Compound & Space group & Case & Method & Remark & Cell volume per atom [A^3/atom] & measured \\
\hline
PbZn₄SSe₄ & R3m & - & AM05 & - & 25.1 & - \\
potassium diiodoaurate(I) & P6₃/mmc & - & optB86b-vdW & - & 51.9 & - \\
TiNbMo6 & P4/mmm & - & PET-OMat-S (machine-learned potential) & - & 16.0 & - \\
AuSn₂Sb & C2/m & - & HISS & - & 25.5 & - \\
AlBN2 & P-4m2 & -4.5% uniaxial strain along [100] & PET-OMat-S (machine-learned potential) & - & 7.9 & - \\
ZrTiSi & Ima2 & - & PET-MAD-S 1.6 (machine-learned potential) & - & 17.6 & - \\
chalcopyrite magnesium germanium diarsenide & - & - & N12 & - & 24.2 & - \\
Ca₂SnSe₂S & Imm2 & +1.5% biaxial strain in the (001) plane & rSCAN & - & 26.3 & - \\
InMoO4F & C2/m & -3% uniaxial strain along [001] & r2SCAN+rVV10 & doubtful: it relaxed to a cell whose proportions differ from the given one's by over 8% & 15.6 & - \\
lithium zinc orthophosphate & I-4 & +1% uniaxial strain along [100] & PBEsol & - & 11.9 & unstrained LiZnPO4 (Cc): volume = 12.02 Å³/atom (diffraction) \\
Hf₂TlN & P6₃/mmc & - & r2SCAN & - & 17.0 & - \\
Sr₂Mg₂PdPtSi₄ & C222 & +1.5% biaxial strain in the (100) plane & PBEsol & - & 19.5 & - \\
ScTiMn4 & F-43m & -1% biaxial strain in the (111) plane & PET-OMat-S (machine-learned potential) & - & 13.2 & - \\
Cd₃SnS₃Te & R3m & - & HSE06 & - & 28.6 & - \\
RbK2TaSe4 & I-42m & - & PBEsol & - & 36.4 & - \\
Zr2PtAl3 & P3m1 & - & r2SCAN & - & 18.1 & - \\
CuGaC₄P₃N & R3m & - & r2SCAN & - & 26.2 & - \\
SrPbCu₄O₄ & I-4m2 & - & MACE-MPA-0 (machine-learned potential) & - & 15.4 & - \\
Ti₃Mo₂Co & P4/mmm & - & r2SCAN & - & 14.9 & - \\
Ti2ZrC & C2/m & - & PBEsol & - & 15.2 & - \\
Hf₄C & Pm-3m & - & MACE-MPA-0 (machine-learned potential) & - & 18.8 & - \\
NbCu₂Pt & P4/mmm & - & PET-MAD-S 1.6 (machine-learned potential) & - & 14.4 & - \\
HgZn4S3Te2 & Imm2 & - & HSE06 & - & 24.5 & - \\
WHf₃O₈ & P-6m2 & - & rVV10 & - & 12.9 & - \\